Computed values

mullite-type Bi2Al4O9, -1% (001) biaxial strain | PBE0@PBE | calculated bandgap energy 4.65 eV
In5NSb4 (R3m) | DFT (PBE) | calculated bandgap energy 0.00 eV
In2BiF (P4/nmm) | DFT (LDA) | calculated bandgap energy 0.00 eV
HfZrO4 (Cmmm) | HSE06@PBE | calculated bandgap energy 5.67 eV
BaPbAsI (Pmm2) | DFT (PBE) (remark: doubtful: the gap is so narrow that the bands may be crossed or inverted) | calculated bandgap energy 0.13 eV
K3B2Nb3O12 (P31m), +0.8% biaxial strain in the (0001) plane | PBE0@PBE | calculated bandgap energy 4.87 eV
Li2S (Fm-3m), constrained to the Li2Se lattice | HSE06@PBE | calculated bandgap energy 4.36 eV
BiSbSTe2, isolated sheet | PW91 | calculated bandgap energy 1.13 eV
Pt2S2SeTe (Cm), -3% [100] uniaxial strain | optB88-vdW | calculated bandgap energy 0.00 eV
ScAlO3 (R32), uniaxially strained by +2% along [0001], zero transverse strain | GLLB-SC | calculated bandgap energy 7.82 eV
Sc2O2Se (I4/mmm), at 6 GPa | GW (G₀W₀@PBE) | calculated bandgap energy 2.65 eV
SnZnO2 (C2/m) | DFT (LDA) | calculated bandgap energy 0.28 eV
Pb4SSeTe2 (P2/m), +1.8% shear strain between [100] and [010] | DFT (LDA) | calculated bandgap energy 0.16 eV
4H-Ge, -3% (10-10) biaxial strain | DFT (PBEsol) | calculated bandgap energy 0.00 eV
HfTiNb2O8 (I-42m) | DFT (PBEsol) | calculated bandgap energy 0.00 eV
Fe3Co4Ni2Si3 (P-3m1), -2% (0001) biaxial strain | DFT (PBE) | calculated bandgap energy 0.00 eV
Sn2SSe3 (P3m1), on the lattice of Mo2SSe3 | PBE+D3(BJ) | calculated bandgap energy 0.00 eV
BaSnS2 (P2_1/c) | DFT (r2SCAN) | calculated bandgap energy 1.99 eV [measured: band gap = 2.4 eV (monoclinic)]
TaVWN3 (Amm2), -1.2% [001] uniaxial strain | DFT (PBEsol) | calculated bandgap energy 0.00 eV
Ni3Cu3Sn2 (Pmm2), (100) in-plane biaxial strain of +3%, no out-of-plane cell relaxation | DFT (PBEsol) | calculated bandgap energy 0.00 eV
ZrNbF6 (Fm-3m), +1.5% (001) biaxial strain | DFT (PBEsol) | calculated bandgap energy 0.00 eV
rutile-type SiO2, uniaxially strained by -3.6% along [110], zero transverse strain | GW (G₀W₀@LDA) | calculated bandgap energy 8.53 eV [measured: unstrained SiO2 (P42/mnm): optical gap = 8.75 eV (single crystal, 290 K, optical absorption threshold)]
GaAlAs2 (P3m1) | DFT (r2SCAN) | calculated bandgap energy 1.21 eV
Ge3Si3N8 (R3), constrained to the Zr3Si3N8 lattice | HSE06@PBE | calculated bandgap energy 1.71 eV